Computed values

PdCu (R-3m) by r2SCAN => heat of formation -0.09 eV per atom; vs observed: PdCu (Pm-3m): formation enthalpy -25.3 kJ/mol
cubic In4V (Im-3m, No. 229) by BEEF-vdW (remark: doubtful: it includes the strain energy of another functional's geometry) => heat of formation 0.13 eV per atom
tetragonal Si2Ta2W (P4/mbm, No. 127), (101) surface, 12.4 Å slab by HISS => calculated electronic band gap 0.00 eV
Fe2PtPdNi2 (P4/mmm) by r²SCAN+rVV10 => net magnetization 1.37 Bohr magnetons per atom
orthorhombic GaInSSe (Pmn21, No. 31), (100) surface, 11.7 Å slab by PBEsol => electron affinity 4.50 eV
orthorhombic BaS3V, (010) surface, 22.8 Å slab by PBEsol => surface energy per unit area 0.34 J/m²
hexagonal Ba2CuLiP2 (P-6m2, No. 187), Cd_Li center, substitution level 1/4 by PBEsol+D3(BJ) (remark: doubtful: it includes the strain energy of another functional's geometry) => substitution energy 0.93 eV
monoclinic Bi2Sb2Sc5Te (C2/m, No. 12) by GAM => electronic density of states near the Fermi level (within about 0.4 eV) 0.363 states/eV per atom
rutile HfO2 (P42/mnm, No. 136), (001) surface, 9.6 Å slab by LDA (remark: doubtful: it includes the strain energy of another functional's geometry) => surface energy per unit area 2.08 J/m²
Li2BaMg2Si2 (R-3m), (10-10) surface, 6.5 Å film by LDA => calculated electronic band gap 0.00 eV
Br3Sc, free-standing 2D crystal by sX-LDA => ionization potential 8.25 eV
monoclinic Nb2PtTe6 (C2/m, No. 12) by r²SCAN+rVV10 => atomic volume 27.3 Å3/atom
Pt by HSE06 => electronic density of states near the Fermi level (within about 0.4 eV) 1.230 states/eV per atom
Y3Se2S2 (C2/m) by PBEsol => heat of formation -2.06 eV per atom
rhombohedral MgRh4Sb2Y (R-3m, No. 166), (11-20) surface, 6.7 Å slab by PBEsol (remark: doubtful: this method may have relaxed the cell to another structure than the given one) => surface energy per unit area 1.29 J/m²
Au8Ag3In2 (Cmmm), neutral H interstitial, 26-atom cell by r2SCAN => electronic density of states near the Fermi level (within about 0.4 eV) 0.291 states/eV per atom
InAl4As2Sb3 (Cm) by HSE06 => calculated direct gap E_g,dir 1.550 eV
monoclinic Ba2HgO3 (C2/c, No. 15) by PBEsol => electron effective mass m* 0.48 m0
trigonal AgAl8CuW2 (P312, No. 149), v_W^× center (next to 9 Al and 3 Cu), 36-atom supercell by vdW-DF2 => electronic density of states near the Fermi level (within about 0.4 eV) 0.478 states/eV per atom
tetragonal CoSn4 (P4/nbm, No. 125), (100) surface, 12.4 Å slab by SOGGA => work function Φ 4.07 eV
orthorhombic BaO8Sr3 (Immm, No. 71) by SevenNet-l3i5+D3(BJ) (machine-learned potential) => atomic volume 14.8 Å3/atom
tetragonal Pd10TiZr5 (I4mm, No. 107) by PET-OMat-S (machine-learned potential) => Debye temperature from elastic wave velocities 233.9 K
monoclinic As2BCs3 (C2/c, No. 15), (110) surface, 6.7 Å slab by LDA => electron affinity 1.65 eV
LaSc5Rh4 (P4/mmm) by r2SCAN => a 3.228 Å, unit-cell edge length c 18.41 Å, crystallographic density D_x 6.710 g/cc, mean nearest-neighbour distance 2.817 Å, shortest interatomic distance d_min 2.748 Å
cubic CsO6Te2 (Fd-3m, No. 227), v_Te^× center, 36-atom supercell by HSE12+SOC (remark: doubtful: the run may have ended in a false, metastable or unconverged electronic or spin state) => electronic density of states near the Fermi level (within about 0.4 eV) 0.209 states/eV per atom
tetragonal AlCoCu5 (I4mm, No. 107) by PBEsol => net magnetization 0.23 Bohr magnetons per atom
3C-CGe by PBEsol => Debye temperature from elastic wave velocities 725.8 K
monoclinic Nb2PtS6 (C2/m, No. 12) by rev-vdW-DF2 => heat of formation -1.00 eV per atom
hexagonal AuInSc (P63/mmc, No. 194), (10-10) surface, 8.3 Å slab by HSE06 => electronic density of states near the Fermi level (within about 0.2 eV) 0.469 states/eV per atom
Ir3RhSn2 (Pmn21) by PET-MAD-S 1.6 (machine-learned potential) => modulus of rigidity (Hill average) 78.02 GPa, VRH Young's modulus 208.0 GPa, ω_max(Γ) of the simulation cell 204.8 cm^-1, mixing energy relative to Rh2Sn and Ir2Sn in the Pnma structure 1.241 meV atom⁻¹, VRH Poisson's ratio 0.333, longitudinal sound speed in the polycrystalline material 4.413 km s⁻¹
orthorhombic Mo3Nb2W (Cmmm, No. 65), (010) surface, 20.2 Å slab by HSE06 (remark: doubtful) => electronic density of states near the Fermi level (within about 0.2 eV) 0.466 states/eV per atom
Ag8Ge (I4/mmm) by PET-OMat-S (machine-learned potential) => heat of formation 0.03 eV per atom